At the HSE06@PBE level, MgZnO2 (Pm) (+2% biaxial strain in the (010) plane, other dimensions held) shows a calculated smallest valence-to-conduction band gap at the same k-point of 3.375 eV. When MgZnO2 (alloy, P63mc) is measured, the band gap is 4.5 eV (film).
At the WC level, a nanosheet of cadmium zinc chloride Cd2ZnCl6 (isotropic in-plane strain of +1.2%) shows a calculated smallest valence-to-conduction band gap at the same k-point of 4.239 eV.
According to LAK, the lanthanum scandium aluminum oxide La2ScAlO6 (Fm-3m) has a calculated smallest valence-to-conduction band gap at the same k-point of 3.714 eV.
According to PW91, the barium lanthanum niobium oxide Ba2LaNbO6 (Fm-3m) has a calculated smallest valence-to-conduction band gap at the same k-point of 3.115 eV.
According to HSE06, the scandium gallium aluminum nitride ScGaAl2N4 (P-42m) has a calculated smallest valence-to-conduction band gap at the same k-point of 4.663 eV.
At the PBE0 level, Ti2Pt2GeSi (R3m) shows a calculated smallest valence-to-conduction band gap at the same k-point of 2.734 eV.
At the r2SCAN level, Na2HCl (R-3m) shows a calculated smallest valence-to-conduction band gap at the same k-point of 4.698 eV.
At the GW (G₀W₀@LDA) level, TiSiO4 (F-43m) (I-4 symmetry prior to optimization) shows a calculated smallest valence-to-conduction band gap at the same k-point of 7.509 eV.
According to HSE06@PBE, the cadmium bromide CdBr2 (R-3m) (using the CdCl2 cell parameters) has a calculated smallest valence-to-conduction band gap at the same k-point of 4.062 eV. When unstrained CdBr2 (R-3m) is measured, the band gap is 4.5 eV.
At the PBE0 level, Ca3PCl3 perovskite shows a calculated smallest valence-to-conduction band gap at the same k-point of 3.426 eV.
At the HSE06@PBE level, the sodium lithium hydride NaLi3H4 (Pmmm) (biaxial ε_∥ = -1.5%, (100) plane) shows a calculated smallest valence-to-conduction band gap at the same k-point of 4.572 eV.
According to LDA, W2SSe3 (Pmn2_1) (biaxial ε_∥ = -0.75%, (001) plane) has a calculated smallest valence-to-conduction band gap at the same k-point of 1.045 eV.
At the HSE06 level, the indium gallium phosphide InGaP2 (P3m1) shows a calculated smallest valence-to-conduction band gap at the same k-point of 1.418 eV. In the lab, InGaP2 (alloy, F-43m) shows a band gap of 1.9 eV (295 K).
According to PBEsol, the thallium calcium fluoride TlCaF3 (Pm-3m) has a calculated smallest valence-to-conduction band gap at the same k-point of 4.327 eV.
At the HSEsol level, Cd2Sc2InGaO8 (C2/m) (biaxial ε_∥ = -1%, (010) plane) shows a calculated smallest valence-to-conduction band gap at the same k-point of 3.292 eV.
At the GW (G₀W₀@PBE) level, rhombohedral GeTe shows a calculated smallest valence-to-conduction band gap at the same k-point of 0.852 eV.
According to HSE06, Hg2ZnS2Se (P3m1) (using the Cd2ZnS2Se cell parameters) has a calculated smallest valence-to-conduction band gap at the same k-point of 0.494 eV.
At the HSE06 level, the zinc bismuth tin oxide ZnBi2SnO6 (Cm) shows a calculated smallest valence-to-conduction band gap at the same k-point of 4.289 eV.
At the PW91 level, stishovite (SiO2) (P42/mnm) (+2.25% shear strain between [110] and [001]) shows a calculated smallest valence-to-conduction band gap at the same k-point of 5.390 eV. Experimentally, unstrained SiO2 (P42/mnm) has an optical gap of 8.75 eV (single crystal, 290 K, optical absorption threshold).
At the HSEsol level, the yttrium scandium indium nitride Y4Sc3InN8 (P2/m) shows a calculated smallest valence-to-conduction band gap at the same k-point of 1.329 eV.
According to PBEsol, InGa3P3As (Cm) has a calculated smallest valence-to-conduction band gap at the same k-point of 0.766 eV.
At the HSE06 level, cotunnite (PbCl2) (Pnma) shows a calculated smallest valence-to-conduction band gap at the same k-point of 5.006 eV. Experimentally, it has a band gap of 4.88 eV (orthorhombic, 298 K).
At the PBE level, intermetallic ScNiBi (F-43m) (using the YNiBi cell parameters) shows a calculated smallest valence-to-conduction band gap at the same k-point of 0.467 eV.
According to HSE06@PBE, Al2GaP2As (P3m1) (uniaxially strained by +2% along [11-20]) has a calculated smallest valence-to-conduction band gap at the same k-point of 2.162 eV.